Computed values

Measurements on unstrained V3Si (Pm-3n) find a volume of 13.24 Å³/atom (diffraction). Within LDA, A15 trivanadium silicide (-1% [110] uniaxial strain) is found to have a volume per atom of 12 Å3/atom.
InGa2AlP4 (P-42m) was studied in vdW-DF3-opt1, where its volume per atom equals 22 Å3/atom.
ordered MgS₀.₅Te₀.₅ (P3m1) (-1% [0001] uniaxial strain) was studied in r²SCAN, where its volume per atom equals 28 Å3/atom.
As measured, unstrained TaC (Fm-3m) has a volume of 11.04 Å³/atom (diffraction). Within PBEsol, rocksalt tantalum monocarbide (Fm3̄m) (+4.5% [110] uniaxial strain) is found to have a volume per atom of 11 Å3/atom.
Na₂HgBr₄ (Cmmm) was studied in PET-OMAD-S+D3(BJ) (machine-learned potential), where its volume per atom equals 27 Å3/atom.
V₄InGaC₂ (P6̄m2) was studied in r²SCAN, where its volume per atom equals 13 Å3/atom.
SbInSe₂ (Cm) was studied in PBEsol (remark: doubtful: it relaxed to a cell whose proportions differ from the given one's by over 8%), where its volume per atom equals 27 Å3/atom.
ordered Mg₀.₂Zn₀.₈O (I4̄m2) was studied in LDA, where its volume per atom equals 11 Å3/atom.